formula & symmetry & functional & computed band gap [eV] & observed \\
\hline
NaFe2As2 & Pm & r2SCAN meta-GGA & 0.00 & - \\
Co$_{5}$Mo$_{7}$N$_{12}$ & P$\bar{3}$1m & r2SCAN meta-GGA & 0.00 & - \\
wurtzite beryllium oxide & P6$_{3}$mc & r2SCAN meta-GGA & 8.55 & band gap 10.4 eV \\
Lu$_{2}$WO$_{6}$ & P2$_{1}$2$_{1}$2$_{1}$ & HSE06 hybrid DFT & 5.07 & - \\
KTcBr$_{5}$ & C2/m & r2SCAN+rVV10 & 0.00 & - \\
ordered CaTe$_{0.5}$Se$_{0.5}$ & P6$_{3}$/mmc & r2SCAN meta-GGA & 1.94 & - \\
orthorhombic silicon diphosphide & Pnma & r2SCAN+rVV10 & 1.51 & optical gap 2.06 eV (5.5 K, A-exciton photoluminescence) \\
BaGa$_{2}$Te$_{4}$ & I422 & r2SCAN meta-GGA & 0.89 & - \\